Simulation summary

Compound; Space group; System; observed; Functional; Result
TaHf3Si3Ge; Pm, monoclinic; -; -; PET-MAD-S 1.6 (machine-learned potential); "polycrystalline shear modulus in the Voigt-Reuss-Hill approximation 85.77 GPa; VRH-averaged elastic modulus E 217.0 GPa; polycrystalline Poisson's ratio ν (Hill average) 0.265; longitudinal sound velocity vl (polycrystalline) 4.967 km s⁻¹; speed of sound (shear waves, polycrystal) 2.808 km s⁻¹; θD from elastic constants 364.0 K"
wurtzite AlN; P6_3mc, hexagonal; ε_biax = +1.5% in the (0001) plane; -; MEAM (force field); "E_strain 4.918 meV per atom; average in-plane stress (σxx + σyy)/2 (tensile > 0) 4.756 GPa"
B3Al2P5; C2, monoclinic; -; -; DFT-PBE; "minimum optical phonon frequency ω_min at the Γ point (imaginary modes negative) 205.3 cm^-1; orientationally averaged electronic relative permittivity εr,∞ 10.04; long-wavelength index of refraction (isotropic average) 3.168"
L11 PtCu; -; ε_[0001] = -1%, uniaxial; -; DFT-PBE; ⟨ε⊥⟩ 0.284 %
alpha-LiGaO2; R-3m, rhombohedral; -; LiGaO2 (Pna21): band gap 5.6 eV (powder, optical band gap); GW (G0W0@PBE); calculated minimum direct energy gap 6.333 eV
Pb3GeSn2; Imm2, orthorhombic; ε_biax = +3% in the (010) plane; -; DFT-PBE; volume per atom 40 Å³ per atom
Sr2GeCrO6; P-3m1; -; -; SevenNet-l3i5 (machine-learned potential); minimum optical phonon frequency ω_min at the Γ point (imaginary modes negative) -75.62 cm^-1
ordered Zn0.5Cd0.5Se0.25Te0.75; C2, monoclinic; -; -; DFT-PBEsol; "crystal density 5.787 g/cm³; avg. NN distance rNN 2.573 Å; a-axis length 13.67 Å; cell parameter along the b axis 6.194 Å; lattice constant c 6.188 Å; interaxial angle β in the conventional cell 116.5 deg"